With r2SCAN, we obtain for Cs2RbAu3 in P-3m1 a volume of 46 Å³ per atom.
Calculations on Na5Bi2 in R-3m with r2SCAN yield a density of 4.44 g/cm³, an energy above competing phases of 82 meV/atom, a cohesive energy of 1.83 eV/atom and a states at Fermi level of 0.28 per eV per atom.
With PBE, we obtain for SrMnBi2 in I4/mmm a largest atomic moment of 3.91 μB, a magnetisation of 0.00 T, a size of the spin polarisation at Fermi level of 0.0 % and a lead of parallel spins over the best other order of -294 meV per magnetic atom. As measured, it has an ordered moment of 3.75 μB (single crystal, for Mn, 10 K, single-crystal neutron diffraction).
Calculations on Ba2TiReO6 in P4/mmm with r2SCANh yield a formation energy of -2.9 eV per atom.
Calculations on CaNb2O4 in Pmc21 (start: r²SCAN) with GW (G0W0 from r2SCAN) yield a calculated band gap of 1.9 eV.
With PBE, we obtain for LiCeMg4 in F-43m a volume of 26 Å³ per atom.
With r2SCAN+U, we obtain for LiFeF5 in C2/c a spin polarisation of a current along its best direction of 0.0 %, a largest altermagnetic splitting of 0.00 eV, a mean altermagnetic splitting of 0.000 eV and a lead of the best altermagnetic order over the best other of -0.3 meV per magnetic atom.
Calculations on Li3VO4 in Cmcm with r2SCAN+U yield a formation energy of -2.5 eV per atom.
Calculations on HfNi3Au2 in R3m with r2SCAN yield a formation energy of -0.3 eV per atom.
With r2SCAN, we obtain for B2 YRh in Pm-3m a density of 7.99 g/cm³, an energy above competing phases of -81 meV/atom, a cohesive energy of 5.65 eV/atom and a states at Fermi level of 0.44 per eV per atom.
With r2SCAN+U, we obtain for YFe2AsF4 in C2/m a calculated band gap of 1.2 eV.
With r2SCAN, we obtain for V6PtAu in Pm-3 a magnetic moment of 0.0 μB per atom.